crystal; symmetry; system; experiment; theory; remark; result
Ga₅AlP₅As; Cm; under 0.5 GPa pressure; -; DFT-LDA; -; reciprocal of the direction-averaged inverse hole effective mass 0.226 m_e
TaNb3O8; C2/m; -; -; MACE-MPA-0 (machine-learned potential); -; heat of formation -2.65 eV/atom
CoNi₇Al₈; Pmmm; -; -; EAM (force field); -; "isotropic shear modulus μ (Hill approximation) 72.46 GPa; Young's modulus (Voigt–Reuss–Hill average) 189.2 GPa; Poisson's ratio (Hill) 0.306; longitudinal sound speed in the polycrystalline material 6.449 km s⁻¹; S-wave velocity of the polycrystalline material 3.411 km s⁻¹; elastic-constant Debye temperature TD 504.0 K"
Cu₂ZnGeTe₄; I4̄2m; ε_biax = +2% in the (100) plane, all other strains zero; -; DFT (PBE); -; "total energy per atom referenced to zero strain 6.784 meV per atom; average in-plane stress (tensile positive) 1.909 GPa"
LaYAl₂O₆; P3̄m1; -; -; DFT (PBEsol); without LO-TO splitting; ω_max(Γ) 874 cm^-1
Al4As3Sb; Amm2; -; -; vdW-DF-C09; -; cell volume per atom 24.8 Å³/atom
VSSe; -; two-dimensional crystal, at the lattice parameters of MoSSe; -; DFT (PBEsol); -; largest local magnetic moment (spin contribution) 0.708 μ_B
Nb₃Sn; Pm3̄m; -0.5% equibiaxial strain in (111); unstrained Nb3Sn (Pm-3n): volume = 18.49 Å³/atom (diffraction); DFT (PBE); -; cell volume per atom 18.7 Å³/atom